Calculated properties

[r2SCAN+rVV10] PtGe2 (Pnnm): volume = 17.5 Å³ per atom [experiment: volume = 17.39 Å³/atom (diffraction)]
[r2SCANh] BiCuOTe (P4/nmm, no. 129): volume = 19.4 Å³ per atom
[r2SCAN+rVV10] YAgTe2 (R-3m, no. 166): volume = 28.9 Å³ per atom
[r²SCAN] Pd3AuPb2Bi2 (Cm, no. 8): volume = 21.9 Å³ per atom